Computed values

kyanite (Al2SiO5) (space group P-1), -1.5% uniaxial deformation along [010] by DFT (PBEsol) -> hole mass (harmonic mean over directions) 2.236 m_e, energy relative to the unstrained cell 2.183 meV/atom, uniaxial stress, positive in tension -4.729 GPa
rhombohedral Al3SbO7 (space group R3m), cell parameters taken from Al3PO7 by DFT (r2SCAN) -> hole mass (harmonic mean over directions) 1.995 m_e, shear modulus (Hill average) 52.52 GPa, Young's modulus (Hill average) 144.9 GPa, elastic constant C11 293.2 GPa, elastic constant C12 224.5 GPa
trigonal HfZr3Si2C6 (space group P3m1) by DFT (PBEsol) -> hole mass (harmonic mean over directions) 0.507 m_e
monoclinic GeGaF5 (space group C2/c) by DFT (PBEsol) (remark: doubtful) -> hole mass (harmonic mean over directions) 7.705 m_e
tetragonal BeGa2Te4 (space group I-4) by GLLB-SC -> hole mass (harmonic mean over directions) 0.279 m_e
wurtzite zinc telluride, +2% uniaxial deformation along [11-20], cell otherwise fixed by DFT (r2SCAN) -> hole mass (harmonic mean over directions) 0.292 m_e, energy relative to the unstrained cell 2.842 meV/atom, uniaxial stress, positive in tension 1.655 GPa; vs measured: unstrained ZnTe (zincblende, F-43m): hole mass 0.68 m_e (300 K)
monoclinic Tl2Rb2TeSe (space group C2/c), cell parameters taken from Cs2Rb2TeSe by DFT (r2SCAN) -> hole mass (harmonic mean over directions) 1.063 m_e
rhombohedral NaYIn2Br6 (space group R3) by hybrid DFT (HSE06) (remark: doubtful) -> hole mass (harmonic mean over directions) 4.809 m_e
orthorhombic Ag2GeS3 (space group Cmc21), +1.6% equibiaxial strain in (100) by DFT (PBEsol) (remark: doubtful: the gap is so narrow that the bands may be inverted) -> hole mass (harmonic mean over directions) 0.919 m_e
triclinic C4H5N3O2 (space group P1), under 4 GPa pressure by r2SCAN+D3(BJ)-ATM -> hole mass (harmonic mean over directions) 1.528 m_e
rhombohedral SrLaPSe (space group R3m) by DFT (PBEsol) -> hole mass (harmonic mean over directions) 0.579 m_e, shear modulus (Hill average) 35.68 GPa, Young's modulus (Hill average) 88.78 GPa, elastic constant C11 106.3 GPa, elastic constant C12 31.17 GPa
trigonal Sn2PtS3Se3 (space group P3m1) by r2SCAN+rVV10 -> hole mass (harmonic mean over directions) 1.301 m_e
CsKNa2Zn4P4 (space group I4mm) by DFT (r2SCAN) (remark: doubtful) -> hole mass (harmonic mean over directions) 0.506 m_e
cubic SrO2 (strontium peroxide) (space group Pa-3) by vdW-DF-C09 -> hole mass (harmonic mean over directions) 1.535 m_e
NaPbCoH6 (space group Cm) by hybrid DFT (HSE06) (remark: doubtful) -> hole mass (harmonic mean over directions) 0.783 m_e
trigonal BiSb5Se6Te3 (space group P3m1) by optB88-vdW (remark: doubtful) -> hole mass (harmonic mean over directions) 0.506 m_e
monoclinic AuAl2S3I (space group Cm) by vdW-DF-C09 -> hole mass (harmonic mean over directions) 1.159 m_e
monoclinic HfGeN2O (space group Cc), -1.5% equibiaxial strain in (001) by hybrid DFT (HSE06) (remark: doubtful) -> hole mass (harmonic mean over directions) 2.843 m_e
monoclinic PbTiGe2O7 (space group C2), cell parameters taken from CaTiGe2O7 by BEEF-vdW -> hole mass (harmonic mean over directions) 1.819 m_e
Li2CdSTe (space group P3m1), +4.5% biaxial strain in the (0001) plane by r2SCAN+SOC -> hole mass (harmonic mean over directions) 0.426 m_e
Ce2HfO6 (space group P-3m1), -3% uniaxial strain along [0001] by LAK -> hole mass (harmonic mean over directions) 1.835 m_e, energy relative to the unstrained cell 6.549 meV/atom, uniaxial stress, positive in tension -5.221 GPa
orthorhombic Ba2BiTaO6 (space group Pmm2), -3% uniaxial deformation along [010], cell otherwise fixed by DFT (PBEsol) (remark: doubtful) -> hole mass (harmonic mean over directions) 1.079 m_e
ZrTiNi2Si2 (space group P-4m2) by DFT (PBEsol) (remark: doubtful) -> hole mass (harmonic mean over directions) 0.998 m_e
cubic BeZrIrAl (space group F-43m) by DFT (PBEsol) -> hole mass (harmonic mean over directions) 0.494 m_e, shear modulus (Hill average) 57.29 GPa, Young's modulus (Hill average) 155.1 GPa, elastic constant C11 215.4 GPa, elastic constant C12 156.9 GPa
rhombohedral Ba6Mo2N6O (space group R-3) by MS-PBEl -> hole mass (harmonic mean over directions) 0.974 m_e
triclinic C26H18Se2 (space group P-1), under 1 GPa pressure by HSE06+D3(BJ) (remark: doubtful) -> hole mass (harmonic mean over directions) 3.062 m_e
monoclinic BiBr2I (space group C2/m) by r2SCAN+D3(BJ) -> hole mass (harmonic mean over directions) 1.451 m_e, shear modulus (Hill average) 5.56 GPa, Young's modulus (Hill average) 14.42 GPa, Poisson's ratio (Hill average) 0.297
trigonal SrTeWO6 (space group P3), cell parameters taken from BaTeWO6 by DFT (r2SCAN) (remark: doubtful: two programs disagree under PBEsol) -> hole mass (harmonic mean over directions) 5.610 m_e
cubic Cu2O (cuprous oxide) (space group Pn-3m), shear strain of +4.5% between the [110] and [001] directions by PBEsol+D3 -> hole mass (harmonic mean over directions) 0.837 m_e; vs measured: unstrained Cu2O (cuprite, Pn-3m): hole mass 0.66 m_e (cyclotron resonance)
GeCl3F3Si (space group C2/m), at 4 GPa by DFT (LDA) -> hole mass (harmonic mean over directions) 1.262 m_e
rhombohedral SrK6F8 (space group R-3) by DFT (PBEsol) (remark: doubtful) -> hole mass (harmonic mean over directions) 6.995 m_e
monoclinic YBiO2Te (space group P21/m) by optPBE-vdW -> hole mass (harmonic mean over directions) 0.401 m_e